DFT results

Crystal  Space group  Case  expt.  Functional  Remark  Result
ordered Sn$_{0.25}$Si$_{0.75}$  P$\bar{4}$m2, #115  -  -  DFT-PBE  -  VRH shear modulus G 48.28 GPa; polycrystalline Young's modulus (Hill) 117.1 GPa; elastic modulus C$_{11}$ 139.4 GPa; elastic modulus C$_{12}$ 20.96 GPa; elastic modulus C$_{13}$ 43.29 GPa
ordered AlSb$_{0.25}$As$_{0.75}$  P$\bar{4}$3m, #215  +1.5% strain applied along the [001] axis  -  DFT-PBE  -  density ρ 3.733 g/cm³; mean nearest-neighbour distance 2.528 angstrom; d$_{min}$(As–first shell) 2.513 angstrom; largest As–ligand distance in the first coordination shell 2.514 angstrom; average transverse strain -0.472 %
ordered Sn$_{0.5}$Si$_{0.5}$O$_2$  P2, #3  +1.2% equibiaxial strain in (100)  -  rigid-ion Morse (force field)  -  E$_{strain}$ 0.763 meV per atom; ⟨σ$_∥$⟩ (tension positive) 0.709 GPa
MoCrS$_4$  P$\bar{6}$m2, #187  +2.4% equibiaxial strain in (0001), other strain components zero  -  PBE+D3(BJ)  -  E$_{strain}$ 15.62 meV per atom; ⟨σ$_∥$⟩ (tension positive) 6.016 GPa
VSSe  P-6m2  -2% biaxial strain in the (0001) plane  -  r²SCAN+rVV10  -  N(E) within ~0.2 eV of E$_F$ 0.270 states/eV per atom; degree of spin polarisation around E$_F$ -14.99 %; maximum local spin moment 0.986 μB
spinel MgAl$_2$S$_4$  -  +0.5% equibiaxial strain in (001)  MgAl2S4 (Pnma): optical gap = 4.33 eV (at 13 K, by optical absorption, on a single crystal)  DFT-HSE06  -  computed min. direct gap 3.487 eV
Ti$_3$NbSi$_4$  Pmmm, #47  -  -  PET-OMAD-S (machine-learned potential)  -  formation energy -0.57 eV per atom
Co$_3$Ni$_{20}$P$_6$  Fm$\bar{3}$m, #225  -  -  DFT-PBE  -  net spin moment 0.26 Bohr magnetons per atom
TaWS2Se2  P3m1  +2.4% biaxial strain in the (0001) plane  -  DFT (LDA)  -  N(E) within ~0.2 eV of E$_F$ 0.438 states/eV per atom
Mo$_3$NbS$_8$  Pmm2, #25  -  -  LAK  doubtful: it includes the strain energy of another functional's geometry  formation energy -0.98 eV per atom
ScNbSn$_4$  I422, #97  +0.75% equibiaxial strain in (110)  -  DFT-PBEsol  -  strain along the (110) plane normal -0.499 %
ordered Si$_{0.5}$Ge$_{0.5}$  R$\bar{3}$m, #166  -  -  GFN1-xTB (tight binding)  -  elastic modulus C$_{44}$ 35.91 GPa
InGa$_2$P$_3$  R3, #146  at a pressure of 1.5 GPa  -  TASK  -  electron band mass 0.18 m₀
Na3BiSe3  P213  -  -  DFT-PBE  -  electron band mass 0.91 m₀
Hf$_2$Zr$_3$TaN$_6$  P3m1, #156  -4.5% equibiaxial strain in (0001), other strain components zero  -  DFT (LDA)  -  N(E) within ~0.4 eV of E$_F$ 0.294 states/eV per atom
MgZn7O8  P3m1  -  -  DFT-PBE  -  formation energy -1.59 eV per atom
Co$_3$NiGeSi$_3$  Pm, #6  -  -  MACE-MPA-0 (machine-learned potential)  -  formation energy -0.46 eV per atom
Ga7BP8  Pm  on the lattice of Ga7BAs8  -  DFT-r2SCAN  without LO-TO splitting  highest optical phonon frequency at Γ 521 cm^-1
ordered Sn$_{0.25}$Ge$_{0.75}$Te  C2/m, #12  -  -  DFT-HSE06  -  computed min. direct gap 0.470 eV
ordered Ge$_{0.5}$Si$_{0.5}$O$_2$  Cmmm, #65  +2% strain along the [001] axis, no transverse cell relaxation  -  DFT-PBEsol  -  E$_{strain}$ 6.208 meV per atom; stress along the uniaxial loading direction (positive for tension) 11.61 GPa
ordered W$_{0.5}$Mo$_{0.5}$Se$_2$  -  2D sheet, biaxially strained in plane by +1%  -  rSCAN  -  electron band mass 0.40 m₀
diamond cubic Si  -  -  shear modulus = 64 GPa (300 K), Young's modulus = 162 GPa, C11 = 165.6 GPa (300 K), C12 = 63.9 GPa (diamond, single crystal, pure), C44 = 80 GPa (single crystal, 300 K)  DFT-PBEsol  -  VRH shear modulus G 61.69 GPa; polycrystalline Young's modulus (Hill) 151.8 GPa; elastic modulus C$_{11}$ 156.6 GPa; elastic modulus C$_{12}$ 62.41 GPa; elastic modulus C$_{44}$ 73.89 GPa
wurtzite ZnTe  P6$_3$mc, #186  -  ZnTe (F-43m): Poisson's ratio = 0.3 (isotropic average of measured elastic constants), longitudinal speed of sound = 3.8 km/s (298 K); ZnTe (zincblende, F-43m): Debye temperature = 223 K (from elastic constants, low-temperature limit)  DFT-r2SCAN  -  elastic modulus C$_{33}$ 103.7 GPa; elastic modulus C$_{44}$ 21.02 GPa; ν$_{VRH}$ 0.282; polycrystalline longitudinal sound velocity 3.847 km/s; transverse acoustic velocity v$_T$ in polycrystalline form 2.121 km/s; Debye characteristic temperature from elastic data 231.1 K
Hg4TeSeS2  Cm  -  -  DFT-r2SCAN  -  density ρ 7.627 g/cm³; cell parameter along the b axis 4.355 angstrom; c lattice constant 7.530 angstrom; lattice angle β of the conventional cell 117.6 °; average distance from the Hg site to its 4 nearest neighbors 2.675 angstrom